DFT results

GGA-PBEsol predicts that theta-aluminum(III) oxide(100) (17.4-Å-thick slab) has a VBM depth below vacuum of 6.83 eV.

RPBE gives a Se_S (q = 0) center (next to 2 Hf and 1 Sn) in a sheet of SnHf3Se2S6 (calculated in a cell of 36 atoms) a VBM depth below vacuum of 6.22 eV.

GGA-PBEsol predicts that the (0001) surface of K3Sb in P63/mmc (16.0 Å film) has a VBM depth below vacuum of 2.38 eV. In the lab, K3Sb (phase not stated) shows an ionisation energy of 2.6 eV (film, effective photoemission threshold of photocathode).

GGA-PBEsol gives a sheet of AlBN2 a VBM depth below vacuum of 5.32 eV.

r2SCAN+rVV10 predicts that a 2D sheet of monoclinic ordered InSe0.75S0.25 in Cm (number of layers: 2) (remark: doubtful) has a VBM depth below vacuum of 5.97 eV.

HSE06@PBE gives t-zirconium(IV) oxide(100) (9.0-Å-thick slab) a VBM depth below vacuum of 6.29 eV.

GGA-PBE predicts that the (010) surface of ZrS2 in P21/c (12.7 Å film) has a VBM depth below vacuum of 4.13 eV. As measured, ZrS2 (P-3m1) has an ionisation energy of 6.9 eV (single crystal, (001) face, photoemission threshold).

GGA-PBEsol predicts that monoclinic KO3Cl(010) (8.4-Å-thick slab) has a VBM depth below vacuum of 6.66 eV.